HSE06+D3(BJ) gives C2H5Cl [P21/c] (at 1 GPa) (remark: without LO-TO splitting) an ω_max(Γ) of 3201 cm^-1.
DFT (r2SCAN) predicts that ZnMnS2 [P3m1] (spins alternating (0001) planes) has a highest spin magnetic moment among all atomic sites of 4.403 μB and a total energy relative to the ferromagnetically initialized calculation of -9.48 meV per Mn atom.
r2SCAN+D3(BJ) gives C5H4N2O2 [P21/m] (at 2 GPa) a maximum distance from C to its first-shell neighbors of 1.497 Å and a ΔV/V0 of -9.043 %.
DFT (PBEsol) predicts that Y4Ag3Zn [P4/mmm] has a formation energy per atom of -0.35 eV atom⁻¹.
optB88-vdW gives Ti2SiSbTe2 [P-4m2] (on the lattice of Ti2SiAsTe2) a D(E) averaged from about 0.2 eV below to about 0.2 eV above EF of 0.468 states/eV per atom.
r2SCAN+D3(BJ) gives Co2S [Cmcm] (at 4 GPa) an average volume per atom of 12.8 Å³/atom.
hybrid DFT (HSE06) gives Pd2TeSeO6 [Cm] (+2% uniaxial strain along [010], other dimensions held) a calculated band gap of 2.58 eV.
PET-OMat-S (machine-learned potential) gives Ti2Nb3Ta2 [R-3m] a formation energy per atom of 0.05 eV atom⁻¹.
DFT (r2SCAN) gives Al2Pd4La [I4/mmm] a lattice parameter a of 6.683 Å, a c-axis length of 5.437 Å, a D_calc of 8.460 g/cm3 and an average distance from each atom to its closest neighbor of 2.733 Å.
SOGGA11-X predicts that Ge2ZrSnO6 [Pm] has a calculated direct gap Eg,dir of 5.863 eV.
hybrid DFT (HSE06) predicts that CdZn2S3 [Cmc21] has a calculated direct gap Eg,dir of 2.863 eV.
WC predicts that LiSrSeF [P4/nmm] has an average volume per atom of 18.7 Å³/atom.
HSEsol predicts that Mo2W2AlTa [I4/mmm] has a D(E) averaged from about 0.4 eV below to about 0.4 eV above EF of 0.709 states/eV per atom.
PET-MAD-S 1.6 (machine-learned potential) predicts that SnAl8 [I4/mmm] has a formation energy per atom of 0.09 eV atom⁻¹.
DFT (r2SCAN) gives Bi2ThLi2 [P-3m1] a harmonic average of the effective mass of holes over crystal directions of 0.292 m₀, a Hill-averaged shear modulus GH of 24.56 GPa, a Hill-averaged Young's modulus of 60.87 GPa, a single-crystal elastic constant C11 of 78.83 GPa and a single-crystal elastic constant C12 of 19.69 GPa.
DFT (r2SCAN) gives UNa2O4 [I4/mmm] an average volume per atom of 15.6 Å³/atom. When UNa2O4 (Pccn) is measured, the volume is 14.49 Å³/atom (diffraction).
r2SCAN-L predicts that Ga3PAsSb [P3m1] (P3m1 order with 17% unlike pairs) (remark: doubtful: it includes the strain energy of another functional's geometry) has a formation energy per atom of -0.32 eV atom⁻¹.
hybrid DFT (HSE06) gives Ni4PdIrGe4Si2 [I4mm] an average volume per atom of 13.7 Å³/atom.
DFT (r2SCAN) predicts that In8CoY2 [P4/mmm] (on the lattice of Sc2CoIn8) has a bulk modulus B of 92 GPa.
v2-sregTM predicts that CoW6Ta [P4/mmm] (on the lattice of TaW6Mo) has a total magnetic moment per atom of 0.25 Bohr magnetons per atom.
HISS gives Sn3La4 [R-3] a calculated band gap of 0.00 eV.
DFT (PBEsol) predicts that Sc3As2S [P63/mmc] has a formation energy per atom of -1.60 eV atom⁻¹.
DFT (r2SCAN) predicts that ordered Ta0.5Nb0.5W3 [P4/mmm] (+3% biaxial strain in the (001) plane, other dimensions held) has an average distance from each atom to its closest neighbor of 2.825 Å, a shortest bond length from W to its first coordination sphere of 2.825 Å and a maximum distance from W to its first-shell neighbors of 2.826 Å.
DFT (PBEsol) predicts that LuNiGa5 [P4/mmm] (remark: without LO-TO splitting) has an ω_max(Γ) of 247 cm^-1.
BEEF-vdW gives PbPtSr [P213] a formation energy per atom of -0.59 eV atom⁻¹.
PET-OMat-S (machine-learned potential) predicts that MgPb4Se3Te2 [R-3m] (remark: without LO-TO splitting) has an ω_max(Γ) of 215 cm^-1.
PET-MAD-S 1.6+D3(BJ) (machine-learned potential) gives CsLaCdSe3 [Cmcm] (remark: without LO-TO splitting) an ω_max(Γ) of 201 cm^-1.
DFT (PBEsol) predicts that high-temperature BaSiO3 (at 3 GPa) has an average electron effective mass of 0.42 m₀.
MS0 predicts that AlCo2Zr [Fm-3m] has a total magnetic moment per atom of 0.25 Bohr magnetons per atom. Measurements on AlCo2Zr (Fm-3m) find a saturation moment per atom of 0.1975 μB.
DFT (r2SCAN) gives cubic perovskite TiBaO3 a bulk modulus B of 181 GPa. Experimentally, it has a bulk modulus of 200 GPa (cubic perovskite).
hybrid DFT (HSE06) predicts that ZnAg2La [C2/c] has a calculated band gap of 0.00 eV.
optPBE-vdW gives CdGeO3 perovskite a calculated band gap of 1.28 eV.